Simulation summary

Calculations on Si2CGe [P-6m2] with rev-vdW-DF2 yield a unit cell dimension a of 3.626 Å, a c-axis length of 7.411 Å, a mass density of 2.771 g/cm3, an avg. NN distance r$_{NN}$ of 2.093 Å, a shortest bond length from Ge to its first coordination sphere of 2.093 Å and a longest Ge bond length in the first coordination shell of 2.093 Å.
Calculations on Zr$_3$N$_2$O$_3$ [Cmc2$_1$] ((001) in-plane biaxial strain of +2.25%, no out-of-plane cell relaxation) with DFT (PBEsol) yield an avg. NN distance r$_{NN}$ of 2.101 Å, a shortest bond length from Zr to its first coordination sphere of 2.042 Å and a longest Zr bond length in the first coordination shell of 2.527 Å.
Calculations on Ag2Sn3 [P-3m1] with DFT (PBE) (remark: without LO-TO splitting) yield a highest phonon wavenumber at q = 0 (without LO–TO splitting) of 121 cm-1.
Calculations on Nb2RuAg [P4/mmm] (on the lattice of Nb2RuCu) with rev-vdW-DF2 yield a density of electronic states g(E) within roughly 0.2 eV on either side of the Fermi level of 0.845 states/eV per atom and a Fermi-surface average of v$_F$ of 3.140 10⁵ m/s.
Calculations on MgZn$_5$Se$_3$Te$_3$ [P3m1] (applied [11$\bar{2}$0]–[0001] shear of +2.25%) with DFT (PBEsol) yield an avg. NN distance r$_{NN}$ of 2.500 Å, a shortest bond length from Se to its first coordination sphere of 2.438 Å and a longest Se bond length in the first coordination shell of 2.557 Å.
With EAM (force field), we obtain for Fe$_6$AgNi [P$\bar{6}$m2] (remark: without LO-TO splitting) a highest phonon wavenumber at q = 0 (without LO–TO splitting) of 251 cm-1.
With DFT (PBEsol), we obtain for IrPt [Pm-3m] a density of electronic states g(E) within roughly 0.2 eV on either side of the Fermi level of 1.507 states/eV per atom and a Fermi-surface average of v$_F$ of 3.592 10⁵ m/s.
Calculations on α-cesium lead tribromide (+3% axial strain in the [110] direction) with DFT (PBEsol) yield a mass density of 4.746 g/cm3, an avg. NN distance r$_{NN}$ of 3.160 Å, a shortest bond length from Br to its first coordination sphere of 2.929 Å, a longest Br bond length in the first coordination shell of 2.944 Å and a mean transverse strain ε$_{trans}$ of -1.136 %. In the lab, unstrained CsPbBr3 (orthorhombic, Pnma) shows a density of 4.87 g/cm³ (300 K).
Calculations on V$_6$PtPd [P4/mmm] ((001)-plane biaxial strain: +0.5%) with DFT (PBE) yield a strain perpendicular to the (001) plane of -0.723 %.
With PBE+U, we obtain for LiCuFeF4 [P4122] a net magnetic moment μ of 0.57 Bohr magnetons per atom.
With DFT (PBEsol), we obtain for Gd$_2$GeSi [Amm2] ((001)-plane biaxial strain: +1.6%) a net magnetic moment μ of 3.61 Bohr magnetons per atom.
With DFT (PBE), we obtain for a two-dimensional crystal of tungsten disulphide an E$_{vac}$ − E$_{CBM}$ of 3.88 eV.
With r2SCAN meta-GGA, we obtain for TiAl$_2$ [I4/mmm] a calculated energy gap of 0.00 eV.
Calculations on Ni$_6$BSi$_2$ [P$\bar{6}$2m] with r2SCAN meta-GGA yield a density of electronic states g(E) within roughly 0.2 eV on either side of the Fermi level of 0.410 states/eV per atom.
Calculations on Sn3SiGe4 [Amm2] (+1.6% uniaxial strain along [001]) with DFT (PBE) yield a unit cell dimension a of 4.267 Å, a unit-cell parameter b of 8.545 Å, a c-axis length of 12.39 Å, a mass density of 4.962 g/cm3, an avg. NN distance r$_{NN}$ of 2.572 Å and a shortest bond length from Sn to its first coordination sphere of 2.639 Å.
With r2SCAN meta-GGA, we obtain for Pt$_5$Ni$_3$Ge$_2$Si$_6$ [Pm] (+0.75% axial strain in the [100] direction) a calculated energy gap of 0.00 eV.
With MACE-MPA-0 (machine-learned potential), we obtain for In3Ga2N4As [R3m] a ΔH$_f$ of -0.03 eV per atom.
With r2SCAN meta-GGA, we obtain for Cd4S2SeTe [Pm] a conduction-band effective mass of 0.12 mₑ.
With SevenNet-l3i5 (machine-learned potential), we obtain for MgCaF$_4$ [Cmmm] a ΔH$_f$ of -3.72 eV per atom.
With CHGNet 0.3.0 (machine-learned potential), we obtain for hcp palladium [P6$_3$/mmc] (remark: without LO-TO splitting) a highest phonon wavenumber at q = 0 (without LO–TO splitting) of 173 cm-1.
Calculations on ZrSSe [P$\bar{3}$m1] with PBE+D3(BJ) yield a mean atomic volume of 22.5 Å³/atom.
Calculations on Na$_3$Fe$_3$TiO$_8$ [P2/m] with PBE+U yield a mean atomic volume of 11.7 Å³/atom.
Calculations on K$_2$LuAuI$_6$ [Fm$\bar{3}$m] with DFT (PBEsol) yield a ΔH$_f$ of -1.19 eV per atom.
With r2SCAN meta-GGA, we obtain for B2 MgSc a unit cell dimension a of 3.597 Å, a mass density of 2.471 g/cm3, an avg. NN distance r$_{NN}$ of 3.115 Å, a shortest bond length from Sc to its first coordination sphere of 3.115 Å and a longest Sc bond length in the first coordination shell of 3.115 Å. Measurements on it find a = 3.597 Å (experiment quoted from Pearson's Handbook).